compound	symmetry	case	theory	remark	atomic volume [Å³ per atom]	measured
RuIrO4	Pmn21, orthorhombic	+1.2% biaxial strain parallel to (001)	DFT-LDA	-	10.2	-
Sc4BiSe3	Cmmm, orthorhombic	-	DFT (PBEsol)	-	21.2	-
CsInHgSe2	Cmme, orthorhombic	-	r2SCAN+SOC	-	36.1	-
C16H11IO	P1, triclinic	-	rVV10	doubtful: the cell isn't fully relaxed	10.8	-
CsTiS2	R3m, rhombohedral	-	r2SCAN meta-GGA	-	23.7	-
Rb2SiH6	Fm-3m	-	DFT (PBEsol)	-	14.1	-
WTi2IrO8	Cmm2	at 5 GPa	r2SCAN meta-GGA	-	10.6	-
CrPt5	Pm, monoclinic	-	DFT (PBEsol)	-	14.7	-
Mn	P63/mmc, hexagonal	-	DFT (PBEsol)	-	10.4	Mn (I-43m): volume 12.20 Å³/atom (diffraction)
Na2Cd2AsP	P-4m2	-	TPSS	-	23.2	-
C3H3BrN2O3	P21/m, monoclinic	at 2 GPa	PET-OMat-S+D3(BJ) (machine-learned potential)	-	10.7	-
CrPd9Au2	P4/mmm, tetragonal	-	MACE-MPA-0 (machine-learned potential)	-	15.7	-
Rb2YBiS4	P2/m, monoclinic	-	PET-OMAD-S (machine-learned potential)	-	27.2	-
V5Ir	Cmmm, orthorhombic	-	PET-OMAD-S (machine-learned potential)	-	13.0	-
C2H12B2N2	P21/c	at 4 GPa	rVV10	-	6.2	C2H12B2N2 (P21/c) at ambient pressure: volume 7.55 Å³/atom (100 K, diffraction)
In3BP2Sb2	Cm, monoclinic	-	PET-MAD-S 1.6+D3(BJ) (machine-learned potential)	-	25.1	-
ferruccite (NaBF4)	Cmcm	+2.4% uniaxial strain along [001]	MACE-MPA-0+D3(BJ) (machine-learned potential)	-	12.3	unstrained NaBF4 (Cmcm): volume 12.11 Å³/atom (diffraction)
FeMn2Ni	P2/m, monoclinic	-	DFT-LDA	doubtful	10.1	-
Zr5Al2C3	R-3m, rhombohedral	-	r2SCAN meta-GGA	-	16.6	-
NbPd2CoSi4	Pm, monoclinic	-	r2SCAN meta-GGA	-	14.0	-
Zn5HgSe3Te3	P3m1, trigonal	at 1 GPa	Stillinger-Weber (force field)	-	26.0	-
NbRh2	Fd-3m	-	r2SCAN-L	-	15.7	-
NbRh2Zn	I4/mmm	-	r2SCAN-L	-	14.8	-
Ca6Mg2CN	P4/mmm, tetragonal	at 0.5 GPa	optPBE-vdW	-	26.0	-
Ag5HCl4	I4/mmm, tetragonal	-	PET-MAD-S 1.6 (machine-learned potential)	-	19.4	-
SrCaTe4	P4/nbm	+1.6% uniaxial strain along [110]	vdW-DF3-opt1	-	32.3	-
TiTa2W4	C2/m	-	PET-OMAD-S (machine-learned potential)	-	16.2	-
RhGa	P213	+2% biaxial strain in the (001) plane	DFT (PBEsol)	-	14.2	unstrained RhGa (Pm-3m): volume 13.55 Å³/atom (diffraction)
BN	R3m, rhombohedral	-	MACE-MPA-0 (machine-learned potential)	-	5.9	BN (F-43m): volume 5.91 Å³/atom (diffraction)
Ti2CN	P-3m1, trigonal	-	MACE-MPA-0 (machine-learned potential)	-	9.8	-
EuMg5	C2/m, monoclinic	-	HSE12s	-	26.9	EuMg5 (P63/mmc): volume 28.07 Å³/atom (diffraction)
C5H4N2O2	P21/m, monoclinic	at 1 GPa	HSE06+D3(BJ)	-	9.3	C5H4N2O2 (P21/m) at ambient pressure: volume 10.17 Å³/atom (293 K, diffraction)